Computed values

compound  symmetry  system  functional  calculated energy band gap [eV]  experiment
MgGeP2  Pna21  -  PBE0@PBE  2.8  MgGeP2 (sphalerite, F-43m): band gap 2.0 eV
rhombohedral CsGeCl3  R3m  +0.75% uniaxial strain along [1-100]  rSCAN  2.2  -
chalcopyrite ZnSiAs2  I-42d  -3% biaxial strain in the (001) plane  PBE0@PBE  2.3  unstrained ZnSiAs2 (chalcopyrite, I-42d): band gap 1.74 eV (300 K)
CoIrNiSi6  P3m1  -  DFT-PBEsol  0.0  -
In2AuCl3  P-3m1  -  DFT-PBE  1.1  -
Ba2CaWS6  I4/m  -  HSE06@PBE  1.2  -
Rb2SnClI5  I4mm  P = 2 GPa  DFT-HSE06  0.7  -
Cs2YAgCl6  P4/mmm  P4/mmm site ordering, fraction of unlike pairs = 67%  HSE06@PBE  4.1  -
ordered W0.5Mo0.5Ni  Pmm2  (100) in-plane biaxial strain of +1.6%  DFT-PBEsol  0.0  -
MoCTe  Cmc21  -  DFT-r2SCAN  0.0  -
Mo2SSe3  -  sheet, +3% uniaxial strain along a shortest lattice vector  HSE06@PBE  2.0  -
GeSi3  Pmn21  +1.5% biaxial strain in the (010) plane  DFT-PBEsol  0.3  -
ordered AlIn0.5Ga0.5O3  R3  -  DFT-r2SCAN  4.0  -
wurtzite MgO  P63mc  (11-20) in-plane biaxial strain of +3%  vdW-DF  3.4  unstrained MgO (rock-salt, Fm-3m): band gap 7.8 eV (approximate)
ordered In0.25Ga0.75Sb  Pmm2  sheared by +5.4% between the [001] and [100] axes  LDA (VWN)  0.0  unstrained In0.25Ga0.75Sb (alloy, F-43m): band gap 0.5 eV (polycrystal, 300 K, electrical and optical)
NaAgB2Se4  I422  -  HSE06@PBE  1.6  -
A-type Y2O3  P-3m1  at 10 GPa  PBE0  6.6  Y2O3 (Ia-3) at ambient pressure: band gap 5.6 eV (approximate value)
Sc2Se3  Pnma  (100) in-plane biaxial strain of +1%  PBE0  1.8  unstrained Sc2Se3 (Fddd): band gap 2.13 eV
Sn3GeO8  C2/m  -  HSE06@PBE  2.7  -
Ga2AlN3  P3m1  (0001) in-plane biaxial strain of +4.5%  HSE06@PBE  2.9  Ga2AlN3 (alloy, P63mc): band gap 4.09 eV (film, photoluminescence peak)
B1 ZnO  -  (110) in-plane biaxial strain of -1%  DFT-PBEsol  0.9  unstrained ZnO (P63mc): band gap 3.2 eV (300 K)
wurtzite CdTe  -  -  PBE0  2.0  CdTe (P63mc): band gap 1.47 eV (film, UV-Vis absorption)
VCr3C4  Pmmm  -  DFT-PBEsol  0.0  -
ordered Sc0.5Al0.5NO4  C2  in the GaAlN2O8 lattice  SCAN  4.4  -